Calculated properties

TlCrVO5 (space group Pmn2_1, no. 31)
functional: PBE+U
ΔHf: -1.95 eV per atom

InAlO3 (space group C2/m)
functional: DFT-LDA
ΔHf: -2.47 eV per atom

Na4VO4 (space group I-4, no. 82)
functional: DFT-LDA
ΔHf: -2.10 eV per atom

Hf2ZrNiSi4 (space group Pm)
functional: DFT (PBEsol)
ΔHf: -0.66 eV per atom

CaZrNi6B (space group P4mm)
functional: DFT (PBEsol)
ΔHf: -0.32 eV per atom

Sn2Cd6Se5Te3 (space group Pm, no. 6)
functional: DFT-LDA
remark: doubtful: it includes the strain energy of another functional's geometry
ΔHf: -0.32 eV per atom

MnCoB2 (space group Pmn2_1, no. 31)
functional: DFT-LDA
remark: doubtful: it includes the strain energy of another functional's geometry
ΔHf: -0.52 eV per atom

Ga2Al3P3As2 (space group R3m)
functional: DFT (PBE)
ΔHf: -0.49 eV per atom

Au2CuInSn4 (space group P2/m, no. 10)
functional: LAK
remark: doubtful: it includes the strain energy of another functional's geometry
ΔHf: 0.09 eV per atom

Ni2CuAl (space group P3m1, no. 156)
functional: DFT (PBEsol)
remark: doubtful: it includes the strain energy of another functional's geometry
ΔHf: -0.35 eV per atom
experiment: Ni2CuAl (alloy, Pm-3m): formation enthalpy = -155.6 kJ/mol, or -0.4032 eV/atom (high-temperature direct reaction calorimetry)

La2Sc2Si3 (space group P-6m2, no. 187)
functional: DFT (PBEsol)
ΔHf: -0.32 eV per atom

Ru2B3C (space group Pmn21)
functional: PET-OMat-S (machine-learned potential)
ΔHf: 0.03 eV per atom